Experimentally, undoped Ca3WO6 (P21/c) has a band gap of 3.6 eV (powder, diffuse reflectance). Within DFT (r2SCAN), Cl<sub>O</sub> (site 3 of 3) in double perovskite tricalcium tungstate (Cl doping level: 8.33%) is found to have a calculated largest energy gap near the Fermi level of 2.929 eV and a calculated HOMO-LUMO gap of 0.424 eV.